First-principles data

DFT-LDA predicts that monoclinic Co2 Rh1 in C2/m (uniaxial strain ∥ [010]: -2%) has a magnetization M of 1.01 μB/atom.
DFT-LDA gives cubic Ge1 O6 Pb1 Sr2 in Fm-3m an average volume per atom of 12.8 Å^3/atom.
GGA-PBE predicts that orthorhombic In2 Ni12 Tb1 Zn1 in Pmm2 has a lattice parameter a of 4.122 Å, a b-axis length of 10.70 Å and a unit-cell edge length c of 4.779 Å.
As measured, In1 P1 Pt5 (P4/mmm) has a = 3.95, c = 6.981 Å (powder, Rietveld refinement). GGA-PBE gives tetragonal In1 P1 Pt5 in P4/mmm a lattice parameter a of 3.995 Å, a unit-cell edge length c of 7.077 Å, a volumetric mass density of 16.48 g/cc and a mean nearest-neighbour distance of 2.561 Å.
GGA-PBEsol gives cubic Ga1 In3 P4 in I-43m an average volume per atom of 19.3 Å^3/atom.
GGA-PBEsol gives tetragonal Ba1 Ga6 Zr1 in P4/mmm a volumetric mass density of 6.645 g/cc, a mean nearest-neighbour distance of 2.947 Å, a lattice parameter a of 4.308 Å, a unit-cell edge length c of 8.709 Å and an average nearest-neighbor distance at the 12-coordinate Ga site of 3.060 Å.
PW91 gives hexagonal hafnium mononitride in P6_3/mmc a mean density of states in a window of roughly ±0.2 eV centred on EF of 0.254 states/eV per atom.
rVV10 gives orthorhombic Ge2 S1 Se1 in Pmn2_1 a bulk elastic modulus of 29 GPa.